Q: What does GW (G₀W₀@PBE) give for ZrMoWO8 in Cm?
A: The theoretical energy band gap is 4.47 eV.

Q: What does HSE06 give for Na4CdAs2 in R-3m (+2.4% biaxial strain in the (0001) plane)?
A: The theoretical energy band gap is 1.01 eV.

Q: What does rVV10 give for Pd2ScTe3 in P-3m1?
A: The theoretical energy band gap is 0.00 eV.

Task: estimate the r2SCAN result for tetragonal Pt<sub>2</sub>PuSi<sub>2</sub> in P4/nmm, tetragonal (+1.5% biaxial strain parallel to (001)) (remark: not the ground state).
Answer: theoretical energy band gap 0.00 eV

Q: What does HSE12+SOC give for monoclinic C<sub>3</sub>H<sub>3</sub>IN<sub>2</sub>O<sub>3</sub> in P2<sub>1</sub>/m, monoclinic?
A: The theoretical energy band gap is 4.12 eV.

Q: What does optPBE-vdW give for rhombohedral UTlF<sub>6</sub> in R-3, rhombohedral?
A: The theoretical energy band gap is 1.03 eV.

Q: What does PBE0 give for Pb2Ti4O9F2 in C2/m (-2% biaxial strain in the (010) plane)?
A: The theoretical energy band gap is 4.43 eV.
In experiments on unstrained Pb2Ti4O9F2 (C2/m), the band gap is 3.0 eV (powder, UV-visible diffuse reflectance).

Q: What does PBEsol give for tetragonal ordered Si<sub>0.5</sub>Ge<sub>0.5</sub> in I-4, tetragonal (in the SiSn lattice)?
A: The theoretical energy band gap is 0.00 eV.
When Si0.5Ge0.5 (alloy, amorphous) is measured, the optical gap is 1.43 eV (film, hydrogenated a-Si,Ge:H, about 50 at.% Ge, magnetron sputtered, Tauc plot).

Task: estimate the PBEsol result for AgScCaTe₃ in No. 63 (constrained to the SrScAgTe₃ lattice).
Answer: theoretical energy band gap 0.37 eV

Q: What does r2SCAN give for trigonal ordered Cd<sub>2</sub>Sn<sub>0.5</sub>Si<sub>0.5</sub>O<sub>4</sub> in P3m1, trigonal?
A: The theoretical energy band gap is 1.29 eV.

Task: estimate the PBEsol+DMFT result for RhAg6 in I4/mmm.
Answer: theoretical energy band gap 0.00 eV

Q: What does HSE06 give for monoclinic ordered Ga<sub>0.75</sub>Al<sub>0.125</sub>In<sub>0.125</sub>As<sub>0.875</sub>Sb<sub>0.125</sub> in Cm, monoclinic?
A: The theoretical energy band gap is 1.04 eV.

Q: What does PBEsol+DMFT give for tetragonal MnBeO<sub>2</sub> in I-42d, tetragonal (in the BeMgO<sub>2</sub> lattice)?
A: The theoretical energy band gap is 4.13 eV.

Task: estimate the r2SCAN result for tetragonal ordered PbSe<sub>0.25</sub>S<sub>0.25</sub>Te<sub>0.5</sub> in I-4, tetragonal.
Answer: theoretical energy band gap 0.70 eV

Task: estimate the r2SCAN result for hexagonal CdNiCe in P-62m, hexagonal.
Answer: theoretical energy band gap 0.00 eV

Q: What does PBE0@PBE give for tetragonal ordered Sr<sub>0.5</sub>Ca<sub>0.5</sub>HfO<sub>3</sub> in P4/mmm, tetragonal?
A: The theoretical energy band gap is 6.28 eV.